Computed values

DFT (r2SCAN) predicts that the half-Heusler LiAuSb (211) surface (alternative termination) has a surface energy of 0.4 J m⁻².
Boltzmann equation in r²SCAN gives LuOSe [C2/m, No. 12] (temperature: 300) a r²SCAN-calculated mean κ_ph at 300 K of 8.4 W/(m K), a lattice thermal conductivity along the least conductive direction at 300 K (BTE, r2SCAN) of 7.44 W/(m K), a lattice thermal conductivity anisotropy ratio κ_max/κ_min at 300 K (BTE, r2SCAN) of 1.27, a r2SCAN Boltzmann-equation mean phonon linewidth relative to frequency at 300 K of 1.34 % and an off-diagonal fraction κ_OD/κ_L at 300 K (BTE, r2SCAN) of 1.62 %.
DFT (r2SCAN) gives FePd3 [P63/mmc, No. 194] a magnetic moment of 1.1 μ_B/atom. As measured, FePd3 (Pm-3m) has a net moment of 1.1 μB/atom (reduced to 0 K, by magnetic induction measurements).
DFT (r2SCAN) gives the ReOs3 (0001) surface [P63/mmc, No. 194] a WF of 5.1 eV.
r²SCAN+rVV10 predicts that CdBeSi2N4 [Pmn21, No. 31] has a V/N of 10 Å³ per atom.
full matrix elements in PBEsol, on HSE06's bands predicts that cooperite (platinum(II) sulfide) has an electron mobility μ_e (full matrix elements) of 360 cm2/V·s and a mobility of holes computed using the full matrix elements of 380 cm2/V·s.
r²SCAN+rVV10 predicts that CoNi2Pt2 [C2/m, No. 12] has an E_form of -0.1 eV/atom.
r²SCAN+rVV10 gives AsS2 [P21, No. 4] a magnetic moment of 0.0 μ_B/atom.
DFT (r2SCAN) predicts that K3In3Si20 [Pm-3n, No. 223] has a magnetic moment of 0.0 μ_B/atom.
DFT (r2SCAN) gives LuTi2B4C [R-3m] a ρ(300 K) of 10 uOhm cm.
r²SCAN+rVV10 predicts that K3InSb2 [Ibam] has a mass density of 3.40 g/cm^3, an energy relative to the most stable decomposition products of -9 meV/atom and an E_coh of 2.39 eV/atom.
Boltzmann equation in r²SCAN gives α-zinc phosphate a r2SCAN coherence fraction κ_C/(κ_P + κ_C) at 300 K of 14 %, a lattice thermal conductivity anisotropy ratio κ_max/κ_min at 300 K (BTE, r2SCAN) of 1.64, a lattice thermal conductivity along the least conductive direction at 300 K (BTE, r2SCAN) of 1.58 W/(m K), a mode-averaged phonon linewidth normalized by frequency at 300 K with the r2SCAN meta-GGA of 2.9 % and a direction-averaged lattice contribution to the thermal conductivity at 300 K from Boltzmann transport theory at the r2SCAN level of 2.20 W/(m K).
DD-r²SCANH with spin-orbit coupling predicts that HfSnO4 [Pmmm, No. 47] has a lowest direct band-to-band transition energy minus band gap in DD-r2SCANH of 0.00 eV.
r²SCAN+rVV10 gives LaMn2ThTe8 [P4mm] (wavelength: 633, thickness: 10) a minimum ħω_p over polarizations of 0.01 eV, a second-highest principal plasma energy divided by the highest of 1, a reflectance at 633 nm of 24 %, a plasmonic FOM (−Re ε/Im ε) at 633 nm of 0.00, a CIELAB lightness of 58 and a redness (a*) of 0.00.
DFT (r2SCAN) predicts that Sn4GeSbI [F222] has a V/N of 33 Å³ per atom.
r²SCAN+rVV10 predicts that InAsSe [Pnma, No. 62] has a lattice thermal conductivity κ_a at 300 K from r2SCAN BTE calculations of 4.16 W/(m K), a b-axis lattice thermal conductivity at 300 K from the Boltzmann transport equation with r2SCAN of 10.87 W/(m K), a phonon thermal conductivity along the c axis at 300 K from r2SCAN Boltzmann transport calculations of 0.93 W/(m K), a MFP below which phonons contribute 50% of κ_lat at 300 K (r²SCAN, BTE) of 47.6 nm, a directionally averaged lattice thermal conductivity κ_l at 300 K for a monoisotopic composition (Peierls–Boltzmann equation, r2SCAN) of 5.36 W/(m K) and a Γ_4ph/Γ_total of heat-carrying phonons at 300 K (r2SCAN, BTE) of 10.0 %.
Boltzmann equation in PET-MAD, on a structure that the potential relaxed and DFT didn't predicts that Cs2NaAlBi2 [Ibam, No. 72] (temperature: 300) has a ratio of coherences' conductivity κ_C to total lattice thermal conductivity at 300 K (Boltzmann equation, machine-learned force field) of 5.80 %, a 4-phonon scattering normalised by total scattering for heat-transporting modes at 300 K (phonon Boltzmann equation, MLFF) of 14.9 %, a phonon MFP at 50% of cumulative κ_L at 300 K from the Boltzmann transport equation with an MLIP of 14.5 nm, a MLIP lattice thermal conductivity in the a direction at 300 K from the phonon BTE of 0.78 W/(m K), a b-axis lattice thermal conductivity at 300 K (machine-learned interatomic potential, phonon BTE) of 0.42 W/(m K) and a lattice contribution to the c-axis thermal conductivity at 300 K from Boltzmann transport theory with a machine learning potential (MLP) of 1.50 W/(m K).
r²SCANh predicts that Zn3BeS4 [R3m, No. 160] has a clamped-ion dielectric permittivity ε(∞) of 5.10, a wavenumber of the lowest optical phonon at the Γ point of 61 cm-1 and a frequency of the highest optical mode at the Γ point (LO–TO splitting included) of 628 cm-1.
DFT (r2SCAN) predicts that LaScSi2O4N2 [C2/c, No. 15] (temperature: 300) has a phonon thermal conductivity along the c axis at 300 K from r2SCAN Boltzmann transport calculations of 9.91 W/(m K).
DFT (r2SCAN) predicts that Os8Ga4Sn3Ge6 [C2/c, No. 15] has a K_0 of 193 GPa.
hybrid DFT (HSE06) gives Bi5V3O15 [P1, No. 1] (temperature: 300) a lattice thermal conductivity along the most conductive direction at 300 K from the Boltzmann transport equation with HSE06 of 1.42 W/(m K), a HSE06-BTE average κ_lat at 300 K with no isotope scattering of 1.06 W/(m K), a 4ph share of the total scattering rate of heat-carrying phonons at 300 K (HSE06 phonon BTE) of 15.9 %, a phonon mean-free-path at a normalised accumulated thermal conductivity of 0.5 at 300 K (Peierls–Boltzmann equation, HSE06) of 11.2 nm, a κ_ph(300 K) along a from HSE06 Boltzmann transport calculations of 1.07 W/(m K) and a lattice thermal conductivity along the b axis at 300 K from the Boltzmann transport equation with HSE06 of 1.27 W/(m K).
DFT (r2SCAN) gives the spinel MgNi2O4 (311) surface a surface energy of 1.3 J m⁻².
DFT (PBEsol) gives Sc4Si7 [P-6m2, No. 187] a V/N of 16 Å³ per atom.
DFT (r2SCAN) gives Sn4WO11 [P-1, No. 2] a V/N of 12 Å³ per atom.